Simulation summary

When AgCuAl₂Te₄ (P-4m2) is calculated with HSE06+D3, the calculated band-gap energy is 1.72 eV.

We ran G0W0@r2SCAN on TiCl₂F₂ (I4/mmm) and found that its calculated G0W0 band gap is 3.75 eV.

When K3MoO4(OH) (Cc) is calculated with r2SCAN, the self-trapping energy EST of a hole is 1.05 eV and the energy of the self-trapped hole level above the valence band maximum is 2.22 eV.

We ran r2SCAN on SiO2: α-quartz with 1 C, 1 Na and 1 O added, in charge state +1, structure 00f8c6 and found that its E − E_start is -0.19 eV.

In experiments on YSF (P63/mmc), the volume is 19.88 Å³/atom (diffraction). We ran r2SCAN on YSF (R-3m) and found that its volume per atom is 19.5 Å^3/atom.

We ran r2SCAN on the (0001) surface of CsBaAu₄ (P6/mmm) (another cut) and found that its surface energy σ is 0.48 J m-2.

We ran r2SCAN on Ba₂Ni₂CuN₂ (Cmce) and found that its E_form is -0.46 eV/atom.

When NiCu₃Zn (Cmmm) is calculated with r2SCAN, the E_form is -0.08 eV/atom.

When Ge in Si(001) under Te at Δμ = −0.65 eV is calculated with r2SCAN, the E_surf is 0.766 J m-2, the average surface stress is -1.10 N/m, the distance from a phase boundary is 0.63 eV and the ΔE (segregation) is -0.00522 eV.

We ran HSE (32% exact exchange) on Al₄₈N₄₈ doped with selenium and found that its formation energy relative to the unstrained binary compounds is 0 meV per cation.

We ran VASP (PBEsol with hybrid band edges) on Ge, doped with 10^19.92 cm⁻³ Ga, grown at 720 °C with 10^−1 bar of hydrogen, annealed at 300 °C (remark: in holes, at the solubility limit) and found that its common logarithm of the doping limit per cubic centimetre is 20.51.

When CaMgSiS4 (Pnma) is calculated with r2SCAN+U ΔSCF, the Stokes shift of divalent europium is 0.29 eV.

In experiments on HgIn2Se4 (I-4), the band gap is 1.45 eV. We ran HSE06 on defect chalcopyrite HgIn₂Se₄ and found that its calculated minimum direct band gap is 1.47 eV.

When ZrIr₂Si₂ (I4/mmm) is calculated with PBEsol, the volume per atom is 15.3 Å^3/atom.

When Na2CO3 (C2/m) is calculated with HSE06, the calculated band-gap energy is 6.06 eV.

When CeIr₂Be₂ (I4/mmm) is calculated with r2SCAN, the maximum local moment m_max is 0.76 μ_B, the Js is 0.12 T and the magnitude of the spin polarisation P at the Fermi energy is 37 %.

We ran HSE06 on Ba₃In₂O₅I₂ (I4/mmm) and found that its calculated band-gap energy is 2.62 eV.

When ⅓ CN + ⅓ F + ⅓ P on the C face of 3C-SiC(111) at −1% strain is calculated with HSE06, the ionization energy I is 9.92 eV and the EA is 7.76 eV.

When the (001) surface of Pd2Pb2Ge (I4/mmm) is calculated with r2SCAN+rVV10, the surface energy σ is 0.30 J m-2.

When BaLa₂Sc₂O₇ (P4₂/mnm) is calculated with r2SCAN, the mass per unit volume is 5.85 g/cm³, the signed distance to the hull of all other phases (positive above) is -25 meV atom⁻¹ and the cohesive energy (E_coh) is 6.84 eV/atom.

When Tm₂Ge₂O₇ (C2/m) is calculated with r2SCAN, the mass per unit volume is 6.61 g/cm³.

Measurements on LaP (Fm-3m) find a formation enthalpy of -72.2 kcal/mol (NaCl type). When rock-salt LaP is calculated with PBE, the E_form is -1.59 eV/atom.

We ran r2SCAN+rVV10, with faces that a learned potential relaxed and DFT didn't on BaGdSb (I4/mmm) (face: (0 0 1)) and found that its 5 nm particle formation energy from slabs optimized with a machine learning potential rather than DFT is -0.881 eV/atom.

We ran r2SCAN on Ni₃RhAs₂ (P4mm) and found that its volume per atom is 12.8 Å^3/atom.